Computed values

## hexagonal MgYZn [No. 189]
r2SCAN meta-GGA results
density of states within about 0.2 eV of the Fermi energy: 0.689 states/eV per atom

## tetragonal MnCo3Ga4 [No. 123], (110) face, 3.9 Å thick film
PBEsol+SOC results
density of states within about 0.2 eV of the Fermi energy: 1.380 states/eV per atom
largest atomic spin magnetic moment: 3.429 μB
maximum absolute site-resolved orbital moment m_orb: 0.124 μB

## MoNiB2, (001) film, about 13 Å thick (on the ordered crystal's own axes), with Pt for the outermost Ni
DFT (PBEsol) results
density of states within about 0.2 eV of the Fermi energy: 0.387 states/eV per atom

## hexagonal ordered Zr0.5Ti0.5B2 [No. 191], (11-20) face, 6.2 Å thick film
HSE06 hybrid DFT results
density of states within about 0.2 eV of the Fermi energy: 0.281 states/eV per atom

## L21 TiCo2Al
WC results
density of states within about 0.2 eV of the Fermi energy: 0.460 states/eV per atom
average Fermi velocity: 3.121 10⁵ m/s
spin polarization P close to the Fermi level: 67.89 %
largest atomic spin magnetic moment: 0.582 μB
experiment: ordered moment = 0.35 μB (for Co)

## tetragonal Rh8Cu [No. 139], (110) face, 11.3 Å thick film
r2SCAN+D3(BJ) results
density of states within about 0.2 eV of the Fermi energy: 1.589 states/eV per atom

## Ti3MoIr [Cmcm], (001) surface, 8.8 Å film
r2SCAN+SOC results
density of states within about 0.2 eV of the Fermi energy: 0.837 states/eV per atom

## cubic ScAu2Zn [No. 225], (110) face, 9.2 Å thick film
HISS results
remark: doubtful
density of states within about 0.2 eV of the Fermi energy: 0.413 states/eV per atom

## La2PdAl6, (10-10) film, about 10 Å thick (on the ordered crystal's own axes), with In for the outermost Al
r2SCAN meta-GGA results
density of states within about 0.2 eV of the Fermi energy: 0.431 states/eV per atom

## Zr2CrZn [P4/mmm], (110) surface, 4.6 Å film
DFT (PBEsol) results
density of states within about 0.2 eV of the Fermi energy: 1.152 states/eV per atom
spin polarization P close to the Fermi level: -16.34 %
largest atomic spin magnetic moment: 1.091 μB

## tetragonal NbNi2Al5 [No. 139], (100) face, 7.9 Å thick film
r2SCAN+rVV10 results
density of states within about 0.2 eV of the Fermi energy: 0.334 states/eV per atom

## orthorhombic TaNiP [No. 62], (010) face, 7.1 Å thick film
HISS+SOC results
density of states within about 0.2 eV of the Fermi energy: 0.368 states/eV per atom

## hexagonal Y3Cu2In3 [No. 189], (10-10) face, 12.9 Å thick film
r2SCAN meta-GGA results
density of states within about 0.2 eV of the Fermi energy: 0.772 states/eV per atom

## rhombohedral Hf6InN [No. 148], (11-20) face, 12.6 Å thick film
DFT-LDA results
density of states within about 0.2 eV of the Fermi energy: 0.974 states/eV per atom

## Ag8Ga [I4/mmm], (110) surface, 12.1 Å film
DFT (PBEsol) results
density of states within about 0.2 eV of the Fermi energy: 0.287 states/eV per atom

## monoclinic Ba3LaO4 [No. 12], (010) face, 7.5 Å thick film
r2SCAN+D3(BJ)-ATM results
density of states within about 0.2 eV of the Fermi energy: 0.370 states/eV per atom